DFT results

compound & space group & case & theory & remark & computed widest gap near the Fermi level [eV] & computed gap between filled and empty levels [eV] & net spin moment of the cell [μB] & largest spin moment on one atom [μB] & experiment \\
\hline
Janus SSeSn & #156 & As atom occupying a Se lattice site (As_Se), 11.1% As & HSE06 & doubtful: the moment doesn't fit the electron count, so bands are partly filled on this k-mesh & 0.830 & 0.000 & 0.503 & 0.113 & SSeSn (alloy, P-3m1): band gap 1.59 eV (nanostructure, diffuse reflectance) \\